When the (110) surface of Hf5CN4 (space group I4/m) (20.4 Å film) is calculated with DFT-PBE, the density of states within about 0.2 eV of the Fermi level is 0.297 states/eV per atom. When the (010) surface of In3AlAs4 (space group Cm, monoclinic) (6.3 Å thin film) is calculated with DFT (LDA), the mean distance to the nearest neighbour is 2.520 Å, the distance between the film's outermost nuclei is 4.793 Å and the shortest distance between two atoms is 2.418 Å. When the (10-11) surface of GeSb2Se2Te2 (space group R-3m) (10.6 Å film) is calculated with DFT-r2SCAN, the surface energy is 0.11 J/m². When K substituting for Ba (K_Ba) (site 1 of 2) in Ba3ZrSn2O9 (space group P4/mmm, tetragonal) (1 out of 6) is calculated with DFT-PBEsol, the lattice constant a is 4.156 Å, the lattice constant c is 12.42 Å, the mean distance from the doped site to its 12 nearest neighbours is 2.975 Å and the change in volume per atom is -0.242 %. We ran HSE06@PBE on the (110) surface of LuNbO4 (space group I41/amd) (10.1 Å film) and found that its calculated smallest direct gap is 5.778 eV. We ran MS2 on Lu4AlGa3O12 (space group R3, rhombohedral) (remark: doubtful: it includes the strain energy of another functional's geometry) and found that its energy of mixing from LuAlO3 and LuGaO3 in the R32 structure is -0.792 meV/atom. When the (110) surface of c-boron monoarsenide (15.3 Å thin film) is calculated with DFT-PBE, the electron affinity is 4.78 eV. When Ta substituting for Zr (site 1 of 2) in Zr4MoC5 (space group R-3m) (1 in 12) is calculated with DFT-PBE, the substitution energy is 0.45 eV. When Hf substituting for Ti (Hf_Ti) in TiSi3C4 (space group P-4m2, tetragonal) (1 out of 4) is calculated with DFT-PBEsol, the lattice constant a is 3.147 Å, the lattice constant c is 9.039 Å, the mean distance from the doped site to its 4 nearest neighbours is 2.115 Å and the change in volume per atom is 1.430 %. We ran HSE06@PBE on a sheet of Sn2GeSe6 (space group P-31m) (1 layer) and found that its calculated smallest direct gap is 1.490 eV. We ran r2SCAN+rVV10 on the (111) surface of chromium metal (space group Im-3m, cubic) (5.7 Å thin film) (remark: doubtful) and found that its density of states within about 0.2 eV of the Fermi level is 1.044 states/eV per atom. In experiments on SiO2 (amorphous), the ionisation energy is 9.4 eV. When the (001) surface of α-cristobalite silicon dioxide (space group P43212, tetragonal) (7.0 Å thin film) is calculated with DFT-PBE, the ionization potential is 8.12 eV. When the (010) surface of hafnium zirconate (space group P21/m, monoclinic) (5.4 Å thin film) is calculated with DFT-HSE06, the electron affinity is 2.18 eV. We ran DFT-PBEsol on Cd2ZnTe3 (space group C2) and found that its energy of formation is -0.38 eV per atom. Measurements on Cr3Ga (Pm-3n) find a = 4.64 Å (Cr3Si type). When Cr3Ga (space group Pm-3n, cubic) is calculated with DFT-PBEsol, the lattice constant a is 4.534 Å. When the (100) surface of FeB-type titanium monosilicide (space group Pnma, orthorhombic) (12.8 Å thin film) is calculated with DFT-PBEsol (remark: doubtful: it includes the strain energy of another functional's geometry), the surface energy is 2.66 J/m². When Ge2SSe (alloy, Pnma) is measured, the ionisation energy is 5.6 eV (XPS). We ran DFT-PBE on a 2D sheet of Ge2SSe (space group P21/m, monoclinic) (3-layer slab) and found that its ionization potential is 4.68 eV. We ran DFT-PBEsol on the (11-20) surface of In4GaP2As3 (space group R3m, rhombohedral) (6.3 Å thin film) and found that its mean distance to the nearest neighbour is 2.528 Å, its distance between the film's outermost nuclei is 4.879 Å and its shortest distance between two atoms is 2.357 Å. When Mn substituting for Ti (Mn_Ti) in HfZrTiN3 (space group P3m1, trigonal) (1 out of 4) is calculated with MACE-MPA-0 (machine-learned potential), the substitution energy is 3.17 eV. We ran rSCAN on B substituting for Ge (B_Ge) in Sn3SiGe2C6 (space group Cm, monoclinic) (1 out of 6) (remark: doubtful: it includes the strain energy of another functional's geometry) and found that its substitution energy is 2.06 eV. When the (10-10) surface of Hf3As2S3 (space group P-62m, hexagonal) (12.3 Å thin film) is calculated with DFT-PBEsol, the surface energy is 1.53 J/m². Measurements on bulk Si (diamond structure, Fd-3m) find a smallest direct gap of 3.35 eV (at Gamma point). When the (110) surface of diamond cubic elemental silicon (space group Fd-3m, cubic) (7.7 Å thick hydrogen-passivated film) is calculated with DFT-PBE, the calculated smallest direct gap is 1.238 eV. We ran TPSS on the (100) surface of SrSnN2 (space group P4/nmm) (6.0 Å film) (remark: doubtful: it includes the strain energy of another functional's geometry) and found that its surface energy is 0.94 J/m². When the (11-20) surface of GaAl3Sb4 (space group R3m, rhombohedral) (8.8 Å thin film) is calculated with DFT-PBE, the mean distance to the nearest neighbour is 2.683 Å, the distance between the film's outermost nuclei is 7.214 Å and the shortest distance between two atoms is 2.668 Å.